Computed values

crystal & symmetry & system & functional & calculated E$_{g}$^dir [eV] & experiment \\
\hline
Au$_{2}$BaO$_{4}$ & I4$_{1}$/a, tetragonal & - & HSE06@PBE & 3.085 & - \\
O$_{6}$Pb$_{2}$TiZr & P4/mmm, tetragonal & - & DFT (PBE) & 1.686 & - \\
Al$_{2}$GaP$_{3}$ & P3m1, trigonal & -2.4% equibiaxial strain in (0001), other strain components zero & PBE0@PBE & 4.130 & - \\
S$_{3}$Se$_{5}$Sn$_{4}$ & Cm, monoclinic & +2% equibiaxial strain in (010), other strain components zero & DFT-LDA & 0.248 & - \\
SnSe2 & - & sheet, on the lattice of ZrSe2 & DFT (PBE) & 1.146 & - \\
O$_{10}$Ta$_{3}$V & Pm, monoclinic & (001)-plane biaxial strain: -3% & r2SCAN meta-GGA & 1.979 & - \\
O$_{6}$Pb$_{2}$SnZr & R3m, rhombohedral & at a pressure of 7.5 GPa & DFT (PBEsol) & 2.881 & - \\
Cd$_{2}$F$_{6}$Pb & I4/mmm, tetragonal & - & HSE06@PBE & 4.873 & - \\
antifluorite Rb$_{2}$S & Fm-3m, cubic & -3% equibiaxial strain in (001), other strain components zero & GW (G0W0 from LDA) & 4.068 & - \\
MgO$_{2}$Zn & R-3m, rhombohedral & - & PBE0@PBE & 5.880 & MgO2Zn (alloy, P63mc): band gap = 4.5 eV (film) \\
Sb$_{2}$SeTe$_{2}$ & R3m, rhombohedral & (0001)-plane biaxial strain: +1.6% & r²SCAN+rVV10 & 0.176 & unstrained Sb2SeTe2 (R-3m): band gap = 0.34 eV (296 K, optical transmission) \\
rutile GeO2 & P42/mnm & - & HSE06 hybrid DFT & 3.915 & band gap = 4.68 eV (rutile, 10 K, optical absorption) \\
Br$_{3}$CsSr & P1, triclinic & - & GW (G0W0 from PBE) & 6.484 & - \\
Mo4SSeTe6 & #6 & +1.5% uniaxial strain parallel to [010] & HSE06@PBE & 1.293 & - \\
NaLaSn2O6 & P4/mmm & - & PBE0@PBE & 4.584 & - \\
zincblende GeSi & F-43m, cubic & -2.25% equibiaxial strain in (001), other strain components zero & GW (G0W0 from PBE) & 2.917 & - \\
Ge$_{2}$S$_{5}$Sc$_{2}$ & P-3m1, trigonal & - & HSE06 hybrid DFT & 1.358 & - \\
MoS$_{2}$Se$_{2}$W & Pm, monoclinic & +3% equibiaxial strain in (001), other strain components zero & PBE+D3(BJ) & 1.182 & MoS2Se2W (alloy, P63/mmc): optical gap = 1.74 eV (nanostructure, UV-Vis absorbance) \\
wurtzite CuCl & P63mc & +2% uniaxial strain along [1-100], other dimensions held & HSE06 hybrid DFT & 2.345 & unstrained CuCl (γ, F-43m): band gap = 3.39 eV \\
AlInO$_{3}$ & R32, rhombohedral & uniaxial strain ε = +3% along [1-100] & r2SCAN meta-GGA & 3.316 & - \\
Dion–Jacobson layered perovskite CsLaNb$_{2}$O$_{7}$ & - & - & RPBE & 1.835 & - \\
GeInO$_{7}$ScSi & P1, triclinic & (001)-plane biaxial strain: +2.4% & r²SCAN+D3(BJ)-ATM & 3.857 & - \\
CO$_{2}$ & I-4m2, tetragonal & - & r²SCAN+D3(BJ) & 8.721 & - \\
OSZr & P-4m2, tetragonal & - & GW (G0W0 from PBEsol) & 2.417 & - \\